First-principles data

| formula | space group | system | functional | remark | result | expt. |
|---|---|---|---|---|---|---|
| Ca2Cu2NAs | No. 187 | - | PBEsol | - | volume 16.5 Å³/atom | - |
| YScO4 | No. 8 | at 9 GPa | mBEEF | - | volume 11.4 Å³/atom | - |
| delafossite ScCuO2 | No. 166 | - | r2SCAN | without LO-TO splitting | highest zone-center phonon frequency 701 cm-1 | - |
| MgHgZn2Te4 | P3m1 | -3% biaxial strain in the (0001) plane | PBEsol | - | volume 29.6 Å³/atom | - |
| Ti2W2C3 | C2/m | - | r2SCAN | - | density of states within about 0.2 eV of the Fermi level 0.331 states/eV per atom | - |
| Cs4BeBi2 | R-3m | - | PBEsol | - | formation energy -0.30 eV/atom | - |
| CsAlS2 | C2/c | +2.4% uniaxial strain along [010] | PBEsol | - | static dielectric constant 8.2 | - |
| SrNiZnAl2 | I4mm | on the lattice of SrPtZnAl2 | HSE06 | - | density of states within about 0.2 eV of the Fermi level 0.479 states/eV per atom | - |
| Ca2SrI6 | No. 189 | - | WC | - | lowest optical phonon at the zone centre (negative if imaginary) -66.88 cm⁻¹ | - |
| Cd3STe2 | No. 44 | -3% biaxial strain in the (001) plane | PBEsol+D4+SOC | - | volume 29.4 Å³/atom | - |
| BaFeO3 | No. 221 | -2.25% biaxial strain in the (001) plane | PBEsol+SOC | - | net magnetic moment 0.69 μB/atom | unstrained BaFeO3 (cubic perovskite, Pm-3m): saturation moment per atom = 0.7 μB (powder, in a saturating field, magnetisation) |
| TiRh2Al3 | No. 123 | +1.5% biaxial strain in the (001) plane | HISS | - | lowest optical phonon at the zone centre (negative if imaginary) 117.6 cm⁻¹ | - |
| wurtzite ZnTe | P63mc | +1.5% biaxial strain in the (10-10) plane, other dimensions held | HSE06 | - | calculated smallest direct gap 2.049 eV | ZnTe (P63mc): band gap = 2.3 eV (nanostructure, micro-photoluminescence of single nanowires at room temperature) |
| Ta8SiC3 | No. 164 | - | SevenNet-l3i5 (machine-learned potential) | - | shear modulus (Hill average) 68.96 GPa; Young's modulus (Hill average) 186.2 GPa; elastic constant C11 293.6 GPa; elastic constant C12 126.0 GPa; elastic constant C13 175.1 GPa; elastic constant C33 339.8 GPa | - |
| SrMg2N2 | No. 164 | -0.75% uniaxial strain along [1-100] | PET-OMat-S (machine-learned potential) | - | energy relative to the unstrained cell 0.445 meV/atom; uniaxial stress, positive in tension -1.280 GPa | - |
| Sc2LaSi6 | No. 191 | - | r2SCAN | - | volume 18.5 Å³/atom | - |
| AuGeAs2 | No. 12 | +1% biaxial strain in the (100) plane | MACE-MPA-0 (machine-learned potential) | without LO-TO splitting | highest zone-center phonon frequency 216 cm-1 | - |
| RhSbSe | P213 | - | PET-MAD-S 1.6 (machine-learned potential) | - | lowest optical phonon at the zone centre (negative if imaginary) 97.76 cm⁻¹; mean lattice thermal conductivity at 300 K 15.11 W/(m K); mean lattice thermal conductivity at 300 K with a single isotope of each element 15.76 W/(m K) | - |
| ZrMo3B4 | No. 25 | - | PET-OMat-S (machine-learned potential) | - | volume 11.1 Å³/atom | - |
| NbW3Mo6 | Amm2 | - | PET-OMat-S (machine-learned potential) | - | shear modulus (Hill average) 118.2 GPa; Young's modulus (Hill average) 307.3 GPa; highest zone-centre vibration of the computed cell 258.6 cm⁻¹; energy of mixing from W2Mo3 and Nb2Mo3 in the I4/mmm structure -12.84 meV/atom; Poisson's ratio (Hill average) 0.300; longitudinal speed of sound in a polycrystal 5.739 km/s | - |
| tetragonal CHN | - | at 4.5 GPa | LDA | - | lowest optical phonon at the zone centre (negative if imaginary) 337.2 cm⁻¹ | - |
| Hf2Zr2CN3 | No. 47 | - | r2SCAN | - | lattice constant a 3.247 Å; lattice constant b 4.573 Å; lattice constant c 6.503 Å; density 10.21 g/cm³; mean distance to the nearest neighbour 2.279 Å | - |
| AuSbSe2 | No. 166 | - | PBEsol | without LO-TO splitting | highest zone-center phonon frequency 159 cm-1 | - |
| ordered Ta0.5Nb0.5B2 | No. 51 | 2 + 2 superlattice | sX-LDA | - | calculated band gap 0.00 eV | - |
| AuCuInGaTeSe3 | No. 1 | - | HSE06 | - | hole mass (harmonic mean over directions) 0.186 m_e; energy of mixing from AuCuInGaTe4 and AuCuInGaSe4 in the I-4 structure 8.309 meV/atom | - |
| MgScIrCu | No. 216 | - | HSE06 | - | lowest optical phonon at the zone centre (negative if imaginary) 109.5 cm⁻¹ | - |
| Hf2CP | P63/mmc | - | HSE06 | - | volume 15.1 Å³/atom | - |
| ordered In0.375Ga0.625As | No. 160 | - | r2SCAN | - | density 5.391 g/cm³; mean distance to the nearest neighbour 2.485 Å; lattice constant a 4.124 Å; lattice constant c 81.11 Å; mean distance from the As site to its 4 nearest neighbours 2.530 Å | - |
| MgTi2Mo | No. 123 | - | optB88-vdW | - | formation energy -0.04 eV/atom | - |
| Na8Se3O | Pm-3m | - | LDA | - | shear modulus (Hill average) 16.66 GPa; Young's modulus (Hill average) 42.64 GPa; highest zone-centre vibration of the computed cell 264.9 cm⁻¹; Poisson's ratio (Hill average) 0.280; longitudinal speed of sound in a polycrystal 4.397 km/s; transverse speed of sound in a polycrystal 2.432 km/s | - |
| Pb4Br4I3Cl | No. 8 | - | LDA | doubtful: it includes the strain energy of another functional's geometry | energy of mixing from PbBrI and PbBrCl in the P21/m structure 18.38 meV/atom | - |
| Z phase (TaCrN) | - | - | HISS+SOC | - | density of states within about 0.2 eV of the Fermi level 0.267 states/eV per atom | - |